Calculated properties

Task: estimate the PET-MAD-S 1.6 (machine-learned potential) result for AgF₆KRbRh (space group F4̄3m).
Answer: θD from the mean sound velocity 217.3 K

Q: What does DFT (PBEsol) give for B20 NiSi (space group P2₁3) (remark: without LO-TO splitting)?
A: The ω_max(Γ) is 385 1/cm.
Measurements on NiSi (Pnma) find a highest zone-centre phonon of 398 cm⁻¹ (film, Raman scattering at room temperature).